Calculated properties

1. tetragonal MnGa2 (P4/mmm): DFT-HSE06 (remark: doubtful) volume 18.4 Å³/atom
2. orthorhombic AlB2PAs2 (Imm2), [010] axis strained uniaxially by +2.4%: PET-OMat-S (machine-learned potential) (remark: without LO-TO splitting) highest zone-center phonon 658 cm-1
3. tetragonal La3YSc4Sb4 (I4mm), shear strain of +5.4% between the [001] and [100] directions: DFT-PBEsol density of states within about 0.4 eV of the Fermi level 1.160 states/eV per atom, energy relative to the unstrained cell 7.091 meV/atom, shear stress 1.484 GPa
4. orthorhombic Mo2Ru2CN (Imm2): DFT-r2SCAN density of states within about 0.2 eV of the Fermi level 0.647 states/eV per atom, Drude plasma energy (mean over directions) 3.675 eV, resistivity times mean free path, ρλ (mean over directions) 11.88 10⁻¹⁶ Ω m²
5. tetragonal ordered Ga0.2Al0.8N (I4/m), pressure: 4 GPa: r2SCAN+D4 calculated band gap 4.30 eV
6. CuPt-ordered In2PAs (R3m): DFT-PBEsol (remark: without LO-TO splitting) highest zone-center phonon 301 cm-1
7. TiTaNbAl (F-43m), on the lattice of TiTaMoAl: DFT-PBEsol (remark: without LO-TO splitting) highest zone-center phonon 331 cm-1
8. monoclinic Ti2Pt3 (C2/m): DFT-HSE06 (remark: without LO-TO splitting) highest zone-center phonon 295 cm-1
9. rhombohedral Mg2Zn3Al (R-3m), +1.6% (0001) biaxial strain, out-of-plane dimension fixed: PET-OMAD-S (machine-learned potential) lowest optical phonon at the zone centre (negative if imaginary) 59.15 cm⁻¹
10. trigonal Y3Sc2InN6 (P3m1): DFT-PBEsol electron effective mass 0.29 m_e
11. tetragonal Cu2HgPbS4 (I-42m), pressure: 3 GPa: SevenNet-0 (machine-learned potential) lowest optical phonon at the zone centre (negative if imaginary) 34.37 cm⁻¹
12. orthorhombic BaZnO2 (Cmcm), ε_biax = +3% in the (010) plane: DFT-PBEsol energy relative to the unstrained cell 13.41 meV/atom, mean in-plane stress, positive in tension 4.742 GPa
13. orthorhombic CaSnO3 (Cmcm): DFT-PBEsol lowest optical phonon at the zone centre (negative if imaginary) 84.97 cm⁻¹, mean lattice thermal conductivity at 300 K 10.76 W/(m K), mean lattice thermal conductivity at 300 K with a single isotope of each element 10.94 W/(m K) [experiment: CaSnO3 (Pnma): thermal conductivity = 0.0302 W/(cm K), or 3.02 W/(m K) (ceramic, 317.9 K, sample density 5.08 g/cm3, water absorption 0.57%, longitudinal heat flow)]
14. trigonal Cd5ZnSe2Te4 (P3m1): DFT-PBEsol volume 31.0 Å³/atom
15. MgO (P42/mnm): PET-OMAD-S (machine-learned potential) (remark: without LO-TO splitting) highest zone-center phonon 590 cm-1 [experiment: MgO (rocksalt, Fm-3m): highest zone-centre phonon = 401 cm⁻¹ (powder, IR absorption)]
16. rhombohedral NiMoO3 (R-3): PBEsol+SOC density of states within about 0.2 eV of the Fermi level 0.388 states/eV per atom, largest spin moment on one atom 1.091 μB, largest orbital moment on one atom, in size 0.102 μB
17. rhombohedral BaSnO3 (R-3c): GW (G0W0@PBE) calculated band gap 2.32 eV [experiment: BaSnO3 (phase not stated): band gap = 2.99 eV (single crystal, 297 K, indirect, undoped, extrapolated absorption edge, optical absorption)]
18. cubic CuSn2 (Fm-3m), in the unit cell of IrSn2: DFT-HSE06 (remark: doubtful) density of states within about 0.2 eV of the Fermi level 0.426 states/eV per atom, mean Fermi velocity 11.97 10⁵ m/s
19. tetragonal ordered Cs0.5K0.5NaSe (P4mm): DFT-PBEsol lowest optical phonon at the zone centre (negative if imaginary) 59.72 cm⁻¹, mean electronic relative permittivity 4.128, mean lattice thermal conductivity at 300 K 0.758 W/(m K), lattice thermal conductivity across the c axis at 300 K 0.903 W/(m K), lattice thermal conductivity along the c axis at 300 K 0.469 W/(m K), mean lattice thermal conductivity at 300 K with a single isotope of each element 0.759 W/(m K)
20. AgCuGa2 (I-4m2): PET-OMat-S (machine-learned potential) elastic constant C11 99.86 GPa, elastic constant C12 74.77 GPa, elastic constant C13 55.41 GPa, elastic constant C33 113.4 GPa, elastic constant C44 12.08 GPa
21. tetragonal CuScCl4 (I-4): vdW-DF-cx lowest optical phonon at the zone centre (negative if imaginary) 59.03 cm⁻¹
22. tetragonal In2Ga3As4Bi (I-4m2): DFT-r2SCAN density 5.902 g/cm³, mean distance to the nearest neighbour 2.559 Å, lattice constant a 4.203 Å, lattice constant c 30.18 Å, mean distance from the Bi site to its 4 nearest neighbours 2.829 Å
23. TiMo2Ru (F-43m), at 9 GPa: DFT-r2SCAN (remark: without LO-TO splitting) highest zone-center phonon 265 cm-1
24. orthorhombic MnCo2Pb3 (Cmmm): SevenNet-l3i5 (machine-learned potential) formation energy 0.23 eV/atom